Computed values

MACE-MPA-0 (machine-learned potential) run on HfWO₄ (P4/mmm) finished: incompressibility = 276 GPa
GGA-PBE run on ordered Cd₀.₂₅Zn₀.₇₅O (Cm), at p = 12 GPa finished: hole effective mass (harmonic mean over directions) = 0.281 m₀
GGA-PBE run on rhombohedral LiNbO₃ (R3c), +1.6% [112̄0] uniaxial strain finished: E_strained − E_unstrained = 1.247 meV/atom, uniaxial normal stress (compression negative) = 2.310 GPa
GGA-PBEsol run on TiWCN (Cm) finished: mean W-site bond distance (CN = 6) = 2.158 Å
GGA-PBE run on CoAl₂ (C2/c), with the lattice vectors of CoIn₂ (remark: doubtful) finished: D(E) averaged from about 0.4 eV below to about 0.4 eV above EF = 0.742 states/eV per atom
GGA-PBEsol run on SnReSe4 (P2/m), at 1 GPa finished: total magnetic moment per atom = 0.0 μB per atom
MACE-MPA-0 (machine-learned potential) run on Ta₂NbN₃ (Imm2) finished: mean atomic volume = 11 Å3/atom
GGA-PBEsol run on 2H-AlN finished: computed band-gap energy = 4.1 eV; vs measured: band gap = 6.2 eV (2H, direct)
revTPSS run on ordered Ga₂Se₁.₅Te₁.₅, 2D sheet (remark: doubtful: it includes the strain energy of another functional's geometry) finished: ΔEf = -0.3 eV/atom
r²SCAN run on Pb2TiSnO6 (P4/mmm) finished: computed minimum vertical band gap = 2.203 eV
PET-OMat-S (machine-learned potential) run on Hf₃Si₃N₈ (R3) finished: incompressibility = 163 GPa
LAK run on CoNiAu₂Sn₄ (P2/m) (remark: doubtful: it includes the strain energy of another functional's geometry) finished: ΔEf = 0.1 eV/atom
r²SCAN run on AlB₃As₄ (P4̄3m) (remark: without LO-TO splitting) finished: top zone-centre optical mode = 642 1/cm
HSE03 run on half-Heusler ZrCoBi finished: computed minimum vertical band gap = 2.200 eV
MACE-MPA-0 (machine-learned potential) run on Li₁₆Ta₂P₈O (R3̄) finished: incompressibility = 48 GPa
GGA-PBEsol run on wurtzite-derived MgGeN₂, +1.5% equibiaxial strain in (001), other strain components zero finished: computed band-gap energy = 2.5 eV; vs measured: MgGeN2 (Pna21): band gap = 4.28 eV (film, optical transmittance)